Calculated properties

r²SCAN-L gives AuIrS₂ [No. 166] a heat of formation of -0.42 eV per atom.
DFT-HSE06 predicts that Cs₂SeCl₄Br₂ [No. 139] (remark: without LO-TO splitting) has an ω_max(Γ) of 272 cm^-1.
DFT-r2SCAN gives Ba2Cu2SSe2 [C2/m] (remark: doubtful) a static dielectric constant ε0 of 16.8.
DFT-HSE06 predicts that Pd₇Fe [No. 225] has a lowest ω_opt(Γ) (< 0 if imaginary) of 61.40 cm^-1.
DFT-r2SCAN predicts that Sc₂Sn [No. 194] has a heat of formation of -0.62 eV per atom.
DFT-r2SCAN predicts that AlB₂N₃ [No. 156] (uniaxial strain ε = -0.5% along [11-20]) (remark: doubtful: a label or description may not fit the structure that was computed) has a maximum first-shell N–neighbour separation r_max of 1.682 angstrom.
WC predicts that Ba2CuAgCd2S5 [Cm] (+1.5% biaxial strain in the (001) plane) has a calculated band gap of 0.94 eV.
RS-DDH predicts that KNaO6At2 [R3] has a calculated band gap of 2.89 eV.
SCAN gives ZrRh₂Au [No. 123] a calculated band gap of 0.00 eV.
DFT-r2SCAN predicts that Lu₂OSeF₂ [No. 166] (biaxially strained by +2% in the (11-20) plane) has a length of lattice vector c of 42.59 angstrom, a mass density of 8.862 g/cm^3, an average nearest-neighbor distance ⟨dNN⟩ of 2.349 angstrom, a shortest F–X distance (X in the first shell) of 2.218 angstrom, a maximum first-shell F–neighbour separation r_max of 2.583 angstrom and a strain perpendicular to the (11-20) plane of -1.709 %.
DFT-HSE06 gives ZnInAsSe [R3m] (-1% biaxial strain in the (0001) plane) a lattice parameter a of 4.159 angstrom, a length of lattice vector c of 20.54 angstrom, a mass density of 5.409 g/cm^3, an average nearest-neighbor distance ⟨dNN⟩ of 2.500 angstrom, a shortest As–X distance (X in the first shell) of 2.446 angstrom and a maximum first-shell As–neighbour separation r_max of 2.571 angstrom.
HISS predicts that Y3Pt2Zn [P4/mmm] has a density of states within about 0.2 eV of the Fermi energy of 0.476 states/eV per atom.
MACE-MPA-0 (machine-learned potential) predicts that GaAlP2 [I-42d] (-1.5% biaxial strain in the (001) plane) has an atomic volume of 20.5 Å3/atom.
DFT-PBEsol predicts that In₆P₃BiSb₂ [No. 156] has a heat of formation of -0.05 eV per atom.
DFT-r2SCAN gives L12-ordered Ni₃Co (biaxially strained by +1.6% in the (001) plane) (remark: doubtful: the cells may be in different spin or electronic states, so their differences needn't come from the stated change) a net spin moment of 1.05 Bohr magnetons per atom. In experiments on unstrained Ni3Co (Fm-3m), the saturation moment per atom is 0.9 μB (extrapolated to 0 K and infinite field, magnetic induction).
DFT-r2SCAN gives Li₂H₄O₂BrI [No. 25] a lattice parameter a of 4.211 angstrom, a lattice constant b of 6.192 angstrom, a length of lattice vector c of 5.458 angstrom, a mass density of 2.995 g/cm^3, an average nearest-neighbor distance ⟨dNN⟩ of 1.501 angstrom and an average distance from Li to its 2 nearest neighbors of 2.041 angstrom.
DFT-r2SCAN gives ZrPdSi [No. 189] a heat of formation of -1.00 eV per atom.
DFT (LDA) gives Ra₂YBiO₆ [No. 12] a calculated lowest direct band-gap energy E_dir of 2.039 eV.
HISS predicts that Ruddlesden-Popper Sr₂TiO₄ (sheared by +1.5% between the [100] and [001] axes) has a calculated band gap of 4.25 eV. In experiments on unstrained Sr2TiO4 (Ruddlesden-Popper n=1 layered perovskite, tetragonal, I4/mmm), the band gap is 3.33 eV (powder, UV-Vis diffuse reflectance).
DFT-HSE06 predicts that CsMgBeCl5 [P1] (remark: doubtful) has a hole effective mass mh* harmonically averaged over directions of 3.356 m_e.
DFT-r2SCAN gives V₃Mo₅ [No. 123] an atomic volume of 14.6 Å3/atom.
BEEF-vdW predicts that Li₆SbAs [No. 187] (1:1 superlattice) has a hole effective mass mh* harmonically averaged over directions of 0.421 m_e.
DFT-r2SCAN predicts that TiTaCN [P31m] has an atomic volume of 11.4 Å3/atom.
PET-MAD-S 1.6 (machine-learned potential) predicts that Cd₄ZnS₄Se [No. 160] has a heat of formation of -0.84 eV per atom.